DFT results

Formula & Symmetry & Theory & Remark & Maximum zone-center phonon frequency (no LO-TO splitting) [cm^-1] & expt. \\
\hline
Mg1 O4 S1 & I41/amd & r2SCAN & without LO-TO splitting & 1174 & Mg1 O4 S1 (Pnma): highest zone-centre phonon = 1256 cm⁻¹ (powder, Raman spectroscopy) \\
Li1 Na1 O4 Y2 & C2 & r2SCAN & without LO-TO splitting & 456 & - \\
Al1 Cd1 Cl4 & P-1 & r2SCAN+rVV10 & without LO-TO splitting & 533 & - \\
CsLiCl2 & P4/nmm & r2SCAN & without LO-TO splitting & 380 & - \\